yttrium palladium phosphide YPd₃P [I4mm, tetragonal] by mBEEF -> formation energy -0.96 eV/atom
Ta₂Co₃Al intermetallic [Cmmm, orthorhombic] by OFR2 (remark: doubtful: it includes the strain energy of another functional's geometry) -> formation energy -0.26 eV/atom
NbPt2 [Immm] by BLYP -> volume 17.1 Å³ per atom [experimental value: volume 15.60 Å³/atom (diffraction)]
IrRh intermetallic [Pmmn, orthorhombic] by DFT-HSE06 -> volume 13.7 Å³ per atom